| compound | space group | functional | result | measured |
|---|---|---|---|---|
| TlGa(SO4)2 | P-3 | HSE | theoretical least direct gap 6.80 eV | - |
| trigonal PbNb2O6 | P-31m | HSE | theoretical least direct gap 3.81 eV; density 6.22 g/cm³; energy above competing phases 9 meV/atom | PbNb2O6 (phase not stated): density 6.6 g/cm³ (298 K) |
| monoclinic K2Lu2HfO6 | C2/m | HSE | theoretical least direct gap 5.89 eV | - |
| orthorhombic Rb2SiO3 | Cmcm | HSE | theoretical least direct gap 5.40 eV | - |
| monoclinic LaBiCu2S4 | Pm | HSE | theoretical least direct gap 1.87 eV | - |
| monoclinic Rb2Cr2O7 | C2/c | HSE | theoretical least direct gap 4.32 eV | - |
| RhVO4 | Cc | r²SCAN | theoretical least direct gap 0.87 eV | - |
| N-Nb2O5 | - | HSE | theoretical least direct gap 3.49 eV | Nb2O5 (orthorhombic T-phase, Pbam): band gap 3.42 eV (powder, UV-vis spectroscopy) |
| cubic Cs2KSbCl6 | Fm-3m | HSE | theoretical least direct gap 4.20 eV | - |
| orthorhombic NaLi2BrCl2 | Cmc21 | HSE | theoretical least direct gap 6.21 eV | - |
| RbRh2TaO6 | R-3 | HSE | theoretical least direct gap 3.72 eV | - |
| cubic Na3HSe | Pm-3m | HSE | theoretical least direct gap 4.06 eV | - |
| monoclinic Ag2CO3 | - | HSE | theoretical least direct gap 2.81 eV; density 5.57 g/cm³; energy above competing phases -66 meV/atom | density 6.077 g/cm³ (given as specific gravity) |
| KFeSeS | C2 | HSE | theoretical least direct gap 2.40 eV | - |
| rhombohedral CaAlSnN3 | R3m | r²SCAN | theoretical least direct gap 2.91 eV | - |
| tetragonal BeGeP2 | P-4m2 | HSE | theoretical least direct gap 1.84 eV | - |